DFT results

Within PBEsol, CoAgSi2As2 (space group R3m) is found to have an a-axis lattice constant of 3.855 Å, a c lattice constant of 23.07 Å, a density of 6.254 g/cc and a ⟨d_NN⟩ of 2.416 Å.

the palladium nickel germanide PdNiGe (space group P4/nmm) (+3% biaxial strain in the (001) plane, other dimensions held) was studied in MACE-MPA-0 (machine-learned potential), where its total energy per atom referenced to zero strain equals 23.04 meV atom⁻¹ and its mean in-plane stress σ_∥ (positive = tensile) equals 8.259 GPa.

the lanthanum iron aluminum oxide La2FeAlO6 (space group P4/mmm) (at 1.5 GPa) was studied in PBE, where its DOS within ~0.2 eV of E_F equals 0.273 states/eV per atom and its electron spin polarization in an energy window around E_F equals -57.62 %.

Ti2CrN3 (space group Immm) (-1.6% biaxial strain in the (001) plane) was studied in PBEsol, where its a-axis lattice constant equals 2.910 Å, its cell length b equals 4.110 Å, its c lattice constant equals 8.885 Å, its density equals 5.930 g/cc, its ⟨d_NN⟩ equals 2.048 Å and its d_min(Cr–first shell) equals 2.055 Å.

B2 W0.5Mo0.5 (-1.5% uniaxial strain along [111]) was studied in LDA (VWN), where its DOS within ~0.2 eV of E_F equals 0.538 states/eV per atom.

the iridium oxide IrO2 (space group P42/mnm) (+1.5% biaxial strain in the (110) plane, other dimensions held) was studied in PBE (remark: without LO-TO splitting), where its maximum zone-center phonon frequency (no LO-TO splitting) equals 689 cm^-1. In the lab, unstrained IrO2 (rutile, P42/mnm) shows a highest zone-centre phonon of 752 cm⁻¹ (Raman scattering).

Within r2SCAN, MgSnS3 (space group P1) (on the lattice of MgTiS3) is found to have a ⟨d_NN⟩ of 2.460 Å and a Sn-site bond length averaged over the 6 nearest neighbours of 2.547 Å.

Within PBEsol, the potassium scandium titanium oxide KScTi2O6 (space group Pmm2) is found to have a maximum first-shell bond length around potassium of 3.138 Å.

Within revTPSS, ZrSi5C3Ge3 (space group P3m1) (remark: doubtful: it includes the strain energy of another functional's geometry) is found to have a formation energy of 0.2 eV atom⁻¹.

the calcium zinc oxide CaZn3O4 (space group Cm) was studied in PBEsol, where its volume per atom equals 13 Å³ per atom.

Within PBE, GaB2N2P (space group P3m1) is found to have a reciprocal of the direction-averaged inverse hole effective mass of 0.381 m_0, an isotropic shear modulus μ (Hill approximation) of 115.4 GPa, a Young's modulus (Voigt–Reuss–Hill average) of 289.1 GPa, an elastic stiffness coefficient c11 of 317.5 GPa and an elastic stiffness coefficient c12 of 163.8 GPa.

ordered Ge0.25Si0.75O2 (space group C2) (+1% biaxial strain in the (001) plane) was studied in MACE-MPA-0 (machine-learned potential), where its volume per atom equals 16 Å³ per atom.

the lithium silver chloride Li5AgCl6 (space group C2/m) was studied in vdW-DF-C09, where its electron effective mass m* equals 0.55 m_0.

Within HSE03, TiSe2O6 (space group P21/c) (+3% biaxial strain in the (100) plane, other dimensions held) is found to have a calculated direct gap E_g,dir of 3.704 eV.

Within MACE-MPA-0+D3(BJ) (machine-learned potential), GaAlB2N4 (space group P-6m2) (at 4 GPa) is found to have a volume per atom of 10 Å³ per atom.

Within MACE-MPA-0 (machine-learned potential), the gallium aluminum indium arsenide Ga4AlIn3As8 (space group R3m) is found to have a K_0 of 57 GPa.